LiGaTe2 (P41212) by r2SCAN+rVV10 -> V/N 30.7 Å^3/atom
TiPt6Sn (P4/mmm) by r2SCAN meta-GGA -> V/N 15.7 Å^3/atom
Mg3As2 (C2/m) by r2SCAN+rVV10 -> V/N 21.6 Å^3/atom [measured: Mg3As2 (Pn-3m): volume = 22.70 Å³/atom (diffraction)]
Rb3BiSe3 (R3m) by r2SCAN+rVV10 -> V/N 36.4 Å^3/atom
GeO2 (P6_3/mmc) by HSE06+D3 -> V/N 10.7 Å^3/atom [measured: GeO2 (P42/mnm): volume = 9.21 Å³/atom (diffraction)]
Rb6NaLa3Th2O12 (Pnnm) by r2SCAN meta-GGA -> V/N 19.4 Å^3/atom
Au4Sb4P8BrF47 (P1) by HSE06+D3 -> V/N 16.6 Å^3/atom
CuV2O5 (P1) by r2SCAN meta-GGA -> V/N 11.2 Å^3/atom
Ho4Si3B8 (P2_1), spin-unpolarized by r2SCAN meta-GGA -> V/N 13.2 Å^3/atom
Ba4As2Se (I-42d) by r2SCAN meta-GGA -> V/N 35.5 Å^3/atom
Ag2Ga2AlO5(OH) (P2_1/m) by r2SCAN meta-GGA -> V/N 10.6 Å^3/atom
HgHf2Zr2N3 (P63/mmc) by r2SCAN meta-GGA -> V/N 14.3 Å^3/atom
Ba7Cu8HgSi16O48 (C2) by HSE06 hybrid DFT -> V/N 13.9 Å^3/atom
AcPaHf2N4 (R-3m) by r2SCAN meta-GGA -> V/N 14.2 Å^3/atom
Na2Mg2Zr8Cd3N4 (P3m1) by r2SCAN meta-GGA -> V/N 19.4 Å^3/atom
LiLaNdSbO6 (P-1) by r2SCAN meta-GGA -> V/N 12.7 Å^3/atom
Ba2Sr2Be2(CN2)3N2 (P4/mbm) by r2SCAN meta-GGA -> V/N 14.2 Å^3/atom
ZrBi2 (Pnma) by r2SCAN+rVV10 -> V/N 26.6 Å^3/atom
In5As2PSe3 (Pmm2) by HSEsol -> V/N 28.1 Å^3/atom
Bi5Zr5Se16 (Cm) by rev-vdW-DF2 -> V/N 27.0 Å^3/atom
MoGeSi (P4/nmm) by r2SCAN meta-GGA -> V/N 15.0 Å^3/atom
BaThAlAs3 (Pnma) by r2SCANh -> V/N 29.1 Å^3/atom
Pd15Se2 (Pmma) by r2SCAN meta-GGA -> V/N 16.2 Å^3/atom
Ni14In7WTe14 (P6_3/m) by r2SCAN+rVV10 -> V/N 20.2 Å^3/atom